ScY5N6 in C2/m, yttrium-site chromium (CrY) by the study of a defect in HSE06 (with r2SCAN's lattice and size correction) => donor level below the CBM (HSE06) 0.90 eV, deepest defect level from the nearest band edge (HSE06) 0.17 eV
Y3MoP4O16 in P1 by r²SCAN (remark: the magnetic order is undecided) => max. atomic moment 1.64 μB, saturation magnetization 0.13 T, energetic preference for ferromagnetism over the lowest-lying alternative ordering -1 meV per magnetic atom
CsNaTiO3 in Cmcm by HSE06 => calculated min. direct gap 5.30 eV, calculated E_gap with SO coupling 5.24 eV, mass density 4.37 g/cm³, energy above the convex hull of competing phases 12 meV atom⁻¹
BeZnSi2As4 in I-4 by r²SCAN => formation energy from the elements -0.28 eV per atom
InMoTi2(110) slab in Fm-3m, slab: large by r²SCAN => r²SCAN ΔE_ads(O) -3.061 eV
FeAcN2 in P4/nmm by mBJ => calculated E_g^dir − E_g (mBJ) 0.00 eV
Cd7Cu16PbSi8S32 in Cm by HSE06 => magnetic moment 0.00 Bohr magnetons per atom
Sc2CaS4 in Pnma by r²SCAN => electron density-of-states effective mass 0.83 mₑ, hole DOS mass 1.27 mₑ, smallest splitting between the lowest and next conduction bands near the conduction band minimum 0.17 eV, smallest principal value of the conduction-band effective mass tensor 0.36 mₑ, electron effective mass in the heaviest direction 1.62 mₑ, abs(E_c↑ − E_c↓) 0.00 eV
ilmenite-type MgGeO3(10-14) slab in R-3 by r2SCAN+U => surface formation energy 1.39 J m⁻²
Li2GeO3 in Cmc21 by r2SCAN+rVV10 => incompressibility 79 GPa
MnCaSi in P4/nmm by r²SCAN => volume per atom 20.7 Å^3/atom [lab value: volume 20.82 Å³/atom (diffraction)]
CoMn3Si4 in R3 by GGA-PBEsol => magnetic moment 0.18 Bohr magnetons per atom